## BaSrAsI in R3m
MACE-MPA-0 (machine-learned potential) results
V/N: 39.5 A^3/atom

## gallium monoarsenide (GaAs) in P4₂/mnm, +2.4% biaxial strain in the (001) plane
r2SCAN results
V/N: 24.9 A^3/atom
experiment: unstrained GaAs (F-43m): volume 22.59 Å³/atom (diffraction)

## RbIn₄ in I4/mmm
HSEsol results
V/N: 29.7 A^3/atom

## TiMoSi₂C₄ in P3m1, at 16 GPa
r2SCAN+SOC results
V/N: 10.9 A^3/atom

## Sn7Si5C2 in R3m
optPBE-vdW results
V/N: 23.8 A^3/atom

## barium zirconium oxide (BaZrO₃) in R3̄c
PBEsol results
V/N: 14.6 A^3/atom
experiment: BaZrO3 (Pm-3m): volume 14.73 Å³/atom (diffraction)

## Ag₂AlGaO₄ in P6̄m2, 2 + 2 superlattice
PET-OMAD-S+D3(BJ) (machine-learned potential) results
V/N: 11.2 A^3/atom

## K₄OBrI in I4mm
r2SCAN results
V/N: 33.0 A^3/atom

## Rb5Na3S4 in Pm
r2SCAN results
V/N: 30.6 A^3/atom

## YZrIn in P6₃/mmc
PET-OMat-S (machine-learned potential) results
V/N: 25.4 A^3/atom

## GaAl₂N₃ in Immm, at 2 GPa
PBEsol results
V/N: 8.6 A^3/atom

## TiSn₃S₆Te₂ in P3m1, -3% uniaxial strain along [11-20]
HSE06+D3(BJ) results
V/N: 22.4 A^3/atom

## RaCaSe₂ in R3̄m
PET-MAD-S 1.6 (machine-learned potential) results
V/N: 32.8 A^3/atom

## In₂Ga₂As₃Sb in P3m1, at 1.5 GPa
r2SCAN+D3(BJ)-ATM results
V/N: 26.2 A^3/atom

## Sc6CuAuIn4 in I4/mmm
HSE06 results
V/N: 21.2 A^3/atom

## Zr₂Ti₃VC₆ in P4/mmm
HSE06 results
V/N: 10.8 A^3/atom